optB88-vdW predicts that SrC2-II [C2/c] (-2% uniaxial strain along [001]) has a calculated Eg of 2.07 eV.

Experimentally, unstrained BaZr0.5Ti0.5O3 (alloy, Pm-3m) has a band gap of 3.3 eV (diffuse reflectance). HSE06 gives ordered BaZr0.5Ti0.5O3 [P4/mmm] (-1% uniaxial strain along [001]) a calculated Eg of 3.71 eV.

HSE06@PBE predicts that ordered Si2.5Ge0.5N4 [Pm] (-1.2% uniaxial strain along [010]) has a calculated Eg of 5.66 eV.

PBEsol gives the Li-Ni-Sn compound LiNiSn2 [P-3m1] a calculated Eg of 0.00 eV.

HSE03 gives ordered Sr0.5Ca0.5TiO3 [P4mm] (on the lattice of SrPbTi2O6) a calculated Eg of 3.05 eV.

HSE06 predicts that CuGaSTe [R3m] has a calculated Eg of 1.01 eV.

PBEsol predicts that scandium indium aluminum oxide (ScIn2AlO6) [R3] (at 15 GPa) has a calculated Eg of 3.31 eV.

r2SCAN gives O8Si3Ti [Cmmm] a calculated Eg of 2.23 eV.

When O3W (hexagonal, P6/mmm) is measured, the band gap is 2.74 eV (nanostructure, UV-vis diffuse reflectance). PBE gives hexagonal O3W [P6/mmm] a calculated Eg of 0.71 eV.

PBEsol gives Ge4PtSe2Te3 [Cm] a calculated Eg of 0.00 eV.

PBE0@PBE gives Na3In2Cl5 [C2/m] a calculated Eg of 4.19 eV.

HSE06 predicts that AlB7N8 [P-6m2] has a calculated Eg of 4.59 eV.

Experimentally, unstrained TiSi (Pnma) has a band gap of 0 eV (metallic, no gap). PBE gives titanium silicide (TiSi) [Cmmm] (+1.5% uniaxial strain along [001], other dimensions held) a calculated Eg of 0.00 eV.

In experiments on unstrained LiNbO3 (R3c), the optical gap is 3.81 eV (powder, direct allowed Tauc fit, UV-Visible Tauc plot). LDA gives lithium niobium oxide (LiNbO3) [C2/m] (-2.25% biaxial strain in the (010) plane, other dimensions held) a calculated Eg of 3.41 eV.

LDA predicts that SnSi3C4 [P3m1] (+0.75% biaxial strain in the (0001) plane) has a calculated Eg of 1.14 eV.

r²SCAN+rVV10 predicts that tin silicide (Sn2Si5) [R3m] (on the lattice of Ge2Si5) has a calculated Eg of 0.00 eV.